Simulation summary

Crystal	Space group	Case	lab value	Functional	Remark	Result
Li2MgSiTe4	I-42m	-	-	GGA-PBEsol	-	static k value 8.6
In2IBr	C2/m	-	-	GGA-PBEsol	-	bulk modulus 16 GPa
AgRbF5	C2/m	-	-	HSE	doubtful: it relaxed to a cell whose proportions differ from the given one's by over 8%	atomic volume 17.5 Å³/atom
YSc3Ge4	Cm	-	-	GGA-PBEsol	-	N(E) within ~0.4 eV of E_F 0.520 states/eV per atom; modulus of rigidity (Hill average) 60.99 GPa; E_Hill 150.6 GPa; highest Γ-point phonon frequency of the simulation cell 256.8 cm^-1; mixing energy relative to ScGe and YGe in the Cmcm structure 23.79 meV/atom; polycrystalline Poisson's ratio ν (Hill average) 0.234
LaScO3 (lanthanum scandate)	P-6m2	-	-	r²SCAN	-	wavenumber of the lowest-lying optical phonon at the Brillouin zone centre (negative if imaginary) 102.1 cm^-1; κ_l,avg (300 K) 10.86 W/(m K); κ_L perpendicular to c at 300 K 9.651 W/(m K); κ_ph ∥ c at 300 K 13.27 W/(m K); isotopically pure lattice thermal conductivity κ_pure at 300 K, averaged over x, y and z 10.86 W/(m K)
AuScGe	F-43m	+0.8% uniaxial strain parallel to [111]	unstrained AuScGe (P63mc): volume = 18.34 Å³/atom (diffraction)	GGA-PBEsol	-	atomic volume 19.8 Å³/atom
Mn3Nb2Sc	P4/mmm	under 2 GPa pressure	-	LDA	doubtful: the result may owe much to the strain of another method's geometry	magnetic moment per atom 0.20 μ_B/atom
spinel magnesium orthogermanate	-	-1.5% uniaxial strain parallel to [001]	-	GGA-PBEsol	-	strain energy E_s 1.476 meV/atom; axial stress under uniaxial loading (tensile positive) -3.185 GPa
PdAg2Mg6	P-3m1	-	-	MACE-MPA-0 (machine-learned potential)	-	modulus of rigidity (Hill average) 18.12 GPa; E_Hill 48.67 GPa; second-order elastic constant C11 92.74 GPa; second-order elastic constant C12 44.22 GPa; second-order elastic constant C13 21.67 GPa; second-order elastic constant C33 104.7 GPa
Mg4N2Se	Cmcm	-	-	GW (G₀W₀@r2SCAN)	-	theoretical direct band gap 2.206 eV
InAgIrZr	F-43m	-	-	MACE-MPA-0 (machine-learned potential)	-	wavenumber of the lowest-lying optical phonon at the Brillouin zone centre (negative if imaginary) 60.74 cm^-1
TiSeTe	P-3m1	-	-	BEEF-vdW	-	N(E) within ~0.2 eV of E_F 0.467 states/eV per atom